{"formula": "L12 VIr3", "case": "+3% strain along the [001] axis, no transverse cell relaxation", "xc": "DFT-PBEsol", "electronic density of states near the Fermi level (within about 0.2 eV) [states/eV per atom]": 0.590, "mean Fermi velocity ⟨vF⟩ [10⁵ m/s]": 4.548, "strain energy per atom [meV atom⁻¹]": 20.78, "stress along the uniaxial loading direction (positive for tension) [GPa]": 15.82}
{"formula": "BaCaPdO4", "sg": "P2/m", "xc": "DFT-HSE06", "enthalpy of formation [eV per atom]": -1.79}
{"formula": "Sb2Te2SeS", "sg": "P-1", "xc": "DFT-PBEsol", "remark": "without LO-TO splitting", "maximum zone-center phonon frequency (no LO-TO splitting) [cm-1]": 303}
{"formula": "TaSi", "sg": "Pnma", "xc": "DFT-HSE06", "lowest zone-centre optic mode frequency (negative when imaginary) [cm-1]": 101.8}
{"formula": "HfScAu8Zn2", "sg": "P-1", "case": "at 4.5 GPa", "xc": "DFT-PBEsol", "cell volume per atom [Å^3/atom]": 16.5}
{"formula": "Y3TaO7", "sg": "Cmcm", "xc": "DFT-r2SCAN", "remark": "without LO-TO splitting", "maximum zone-center phonon frequency (no LO-TO splitting) [cm-1]": 886}
{"formula": "RbCrF6", "sg": "R-3", "case": "-2.4% isotropic strain within the (0001) plane", "xc": "DFT-HSE06", "highest spin moment of any atom [Bohr magnetons]": 0.899, "strain energy per atom [meV atom⁻¹]": 1.946, "mean biaxial stress (tension positive) [GPa]": -0.729}
{"formula": "RbAlSi", "sg": "P63/mmc", "xc": "PET-OMat-S+D3(BJ) (machine-learned potential)", "cell volume per atom [Å^3/atom]": 29.6}
{"formula": "LiGaS2 (lithium thiogallate)", "sg": "I-42d", "xc": "DFT-PBEsol", "cell volume per atom [Å^3/atom]": 19.7, "experimental value": "LiGaS2 (Pna21): volume 19.90 Å³/atom (diffraction)"}
{"formula": "CuAgCoBr4", "sg": "I-4", "case": "+1.5% uniaxial strain along [110]", "xc": "CHGNet 0.3.0 (machine-learned potential)", "lowest zone-centre optic mode frequency (negative when imaginary) [cm-1]": 24.29}
{"formula": "MoW2N6", "sg": "C222", "xc": "BEEF-vdW", "bulk modulus B [GPa]": 99}
{"formula": "CaSn5Te6", "sg": "C2/m", "xc": "DFT-r2SCAN", "cell volume per atom [Å^3/atom]": 32.6}
{"formula": "Zr2Se", "sg": "P63/mmc", "case": "+1.5% isotropic strain within the (11-20) plane", "xc": "DFT-PBEsol", "lowest zone-centre optic mode frequency (negative when imaginary) [cm-1]": 76.64}
{"formula": "BaCaBiF", "sg": "P4/nmm", "xc": "PET-MAD-S 1.6 (machine-learned potential)", "bulk modulus B [GPa]": 33}
{"formula": "HfRu2P2", "sg": "I4/mmm", "xc": "rSCAN", "cell volume per atom [Å^3/atom]": 14.5}
{"formula": "TiVB4", "sg": "P6/mmm", "case": "1/1 superlattice", "xc": "optB88-vdW", "c-axis resistivity–mean free path product [10⁻¹⁶ Ω m²]": 10.57}